Computed values

With DFT-PBEsol, we obtain for a (11-20) slab of SnGeSeTe (R3m, rhombohedral) (4.2 Å film) an EA of 3.93 eV. Measurements on GeS (Pnma) find an electron affinity of 4.11 eV (photoemission ionisation energy minus band gap). Calculations on a 2D sheet of α-germanium monosulfide (2 layers) with DFT (LDA) yield an EA of 3.75 eV. Calculations on the (11-20) surface of InGaPAs (R3m) (8.1 Å film) with DFT-HSE06 yield an EA of 3.63 eV. Experiment gives SiO2 (amorphous) an electron affinity of 0.9 eV (300 K, approximate). With RPBE, we obtain for a (0001) slab of alpha-quartz silica (9.1 Å film) an EA of 4.13 eV. Experiment gives AgCl (Fm-3m) an electron affinity of 3 eV. With DFT (LDA), we obtain for a (001) slab of rock-salt silver chloride (Fm-3m, cubic) (16.8 Å film) an EA of 5.26 eV. Experimentally, KCl (Fm-3m) has an electron affinity of 0.413 eV. With DFT-PBEsol, we obtain for a (110) slab of CsCl-type potassium chloride (13.6 Å film) an EA of 1.38 eV. With HSE06@PBE, we obtain for a (11-20) slab of ZnMgO2 (R3m, rhombohedral) (8.1 Å film) an EA of 3.31 eV. Calculations on a 2D sheet of platinum disulfide (PtS2) (P-3m1, trigonal) (2 layers) with DFT-PBEsol yield an EA of 4.58 eV. Calculations on a 2D sheet of Al2SeS (R3m, rhombohedral) (2 layers) with HSE06@PBE (remark: doubtful) yield an EA of 3.76 eV. With DFT (LDA), we obtain for a (100) slab of InScY2N4 (I4/mmm, tetragonal) (4.8 Å film) an EA of 2.96 eV. Measurements on CdF2 (fluorite, Fm-3m) find an electron affinity of 4 eV (single crystal, photoemission yield). Calculations on the (111) surface of fluorite CdF2 (Fm-3m) (12.5 Å film) with WC yield an EA of 5.13 eV. In the lab, GeSe (Pnma) shows an electron affinity of 4.27 eV (ionisation energy less the band gap). With DFT (LDA), we obtain for a sheet of α-GeSe (Pnma) (4 layers) an EA of 4.03 eV. With PBE0@PBE, we obtain for a 2D sheet of WSSe (P-3m1, trigonal) (3 layers) (remark: doubtful) an EA of 3.66 eV. Calculations on a (11-20) slab of In3P2As (P3m1, trigonal) (6.4 Å film) with B3LYP yield an EA of 3.97 eV. Calculations on a (0001) slab of AlSr3N3 (P63/m, hexagonal) (13.3 Å film) with DFT-PBEsol yield an EA of 2.87 eV. Calculations on a (10-10) slab of 4H-silicon carbide (P63mc, hexagonal) (5.4 Å film, hydrogen-capped) with HSE06@PBE yield an EA of 1.50 eV. Calculations on a (11-20) slab of CuPt-ordered AlGaAs2 (4.0 Å film) with DFT-HSE06 yield an EA of 3.45 eV. Calculations on a (100) slab of ZnLaSbO (P4/nmm, tetragonal) (6.3 Å film) with optB88-vdW yield an EA of 2.54 eV. Calculations on a 2D sheet of Sb2Se2Te (R-3m, rhombohedral) (1 layer) with revPBE+D3(BJ) yield an EA of 4.34 eV. Calculations on the (010) surface of Ge2SiN4 (P21/m) (4.5 Å film) with DFT (LDA) yield an EA of 5.71 eV. Calculations on a 2D sheet of lead iodide (PbI2) (Cmce, orthorhombic) (2 layers) with rSCAN yield an EA of 3.75 eV. With DFT-r2SCAN, we obtain for a sheet of ScAgP2S6 (P-31c) (1 layer) an EA of 4.07 eV. Calculations on a (101) slab of Ca4SiGe (P4/mmm, tetragonal) (4.1 Å film) with PBE0@PBE yield an EA of 1.74 eV. Calculations on a (110) slab of MgCaGe (F-43m, cubic) (4.8 Å film) with DFT-PBE yield an EA of 2.72 eV.